Computed values

ilmenite-type O<sub>3</sub>SiZn in R-3, pressurized to 5 GPa by PBEsol -> mean atomic volume 8.8 Å3/atom; vs measured: O3SiZn (C2/c) at ambient pressure: volume = 11.05 Å³/atom (diffraction)
tetragonal InMgNSc<sub>2</sub> in P4/mmm by HSE06 -> mean atomic volume 17.2 Å3/atom
rhombohedral OV in R-3m by r2SCAN -> mean atomic volume 8.7 Å3/atom; vs measured: OV (Fm-3m): volume = 8.74 Å³/atom (diffraction)
monoclinic Pd<sub>2</sub>Pt<sub>2</sub>Zn in C2/m by PET-MAD-S 1.6 (machine-learned potential) -> mean atomic volume 14.8 Å3/atom
rhombohedral N<sub>2</sub>Sc<sub>2</sub>Zr in R-3m by LDA -> mean atomic volume 13.8 Å3/atom
RbNaI2O6 in Pm by r2SCAN -> mean atomic volume 18.4 Å3/atom
cubic CoPd<sub>3</sub>Si<sub>8</sub> in Pm-3m by AM05 -> mean atomic volume 14.7 Å3/atom
rhombohedral CsPS<sub>2</sub> in R-3m by vdW-DF-C09 -> mean atomic volume 23.6 Å3/atom
Rh4Ni in I4/m by LDA -> mean atomic volume 12.7 Å3/atom
D1a Ni<sub>4</sub>W by r2SCAN -> mean atomic volume 11.4 Å3/atom; vs measured: volume = 11.67 Å³/atom (diffraction)
Ba2CdSbO6 in Fm-3m by r2SCAN -> mean atomic volume 14.9 Å3/atom
triclinic OsP<sub>4</sub>Si<sub>4</sub> in P1, uniaxially strained by +1.5% along [010] by r2SCAN -> mean atomic volume 17.0 Å3/atom